{"compound": "Ge7STe6", "space_group": "R-3m, #166", "method": "r2SCAN", "calculated density [g/cc]": 6.077, "average nearest-neighbour interatomic distance [angstrom]": 2.931, "length of lattice vector a [angstrom]": 4.168, "c-axis length [angstrom]": 71.17, "avg. NN distance at the Ge site (6 neighbors) [angstrom]": 2.945}
{"compound": "VPt7", "space_group": "Fm-3m", "system": "at 2 GPa", "method": "LDA", "remark": "doubtful", "net spin moment [Bohr magnetons per atom]": 0.13}
{"compound": "Rb3SbF6", "space_group": "R3, #146", "system": "under biaxial strain of +2% in the (0001) plane", "method": "PBEsol", "atomic volume [Å³/atom]": 21.1}
{"compound": "LiNbO2", "space_group": "P63/mmc, #194", "system": "under uniaxial strain of +3% in the [1-100] direction", "method": "HSE06", "conduction-band effective mass [m_0]": 1.16}
{"compound": "zinc-blende SiGe", "space_group": "F-43m, #216", "system": "[001] axis strained by -3.6%, remaining dimensions unchanged", "method": "HSE06", "calculated Eg [eV]": 0.62, "experiment": "Si0.5Ge0.5 (alloy, amorphous): optical gap = 1.43 eV (film, hydrogenated a-Si,Ge:H, about 50 at.% Ge, magnetron sputtered, Tauc plot)"}
{"compound": "TlInCl6", "space_group": "C2, #5", "system": "under biaxial strain of -3.6% in the (001) plane, other dimensions fixed", "method": "M05", "calculated Eg [eV]": 5.01}
{"compound": "Mg3CdF8", "space_group": "Cmmm", "method": "HSE06@PBE", "calculated Eg [eV]": 7.01}
{"compound": "Y2NiZn", "space_group": "P21/m", "system": "-1.6% uniaxial strain along [001]", "method": "r2SCAN", "atomic volume [Å³/atom]": 21.5}
{"compound": "h-BN", "space_group": "P63/mmc", "system": "+1.5% uniaxial strain along [1-100]", "method": "r²SCAN+rVV10", "average transverse strain [%]": -0.091}
{"compound": "InGa5P2Bi4", "space_group": "P3m1, #156", "method": "N12", "DOS within ~0.4 eV of EF [states/eV per atom]": 0.206}
{"compound": "SrRuFeO6", "space_group": "P312, #149", "method": "r2SCAN", "atomic volume [Å³/atom]": 13.1}
{"compound": "Ta4Ni3", "space_group": "P6/mmm, #191", "method": "PBEsol+DMFT", "largest long-lived d-shell local moment in the paramagnetic state [Bohr magnetons]": 0.081, "maximum short-time (τ = 0) d-shell moment [Bohr magnetons]": 1.074, "quasiparticle mass renormalisation": 1.138}
{"compound": "tetragonal CaTiO3 perovskite", "method": "evGW0@r²SCAN", "calculated Eg [eV]": 4.42, "experiment": "CaTiO3 (orthorhombic perovskite, Pnma): band gap = 3.5 eV"}
{"compound": "Hf5Al4", "space_group": "P63/mcm, #193", "method": "PET-OMat-S (machine-learned potential)", "Hill shear modulus [GPa]": 59.42, "Hill Young's modulus EH [GPa]": 150.7, "elastic modulus C11 [GPa]": 202.1, "elastic modulus C12 [GPa]": 78.97, "elastic modulus C13 [GPa]": 53.91, "elastic modulus C33 [GPa]": 199.9}
{"compound": "Ca2CdO3", "space_group": "C2/m, #12", "method": "PBEsol", "calculated Eg [eV]": 2.47}
{"compound": "CuO2", "space_group": "R-3m, #166", "method": "rev-vdW-DF2", "atomic volume [Å³/atom]": 10.0, "experiment": "CuO2 (Fmmm): volume = 18.93 Å³/atom (diffraction)"}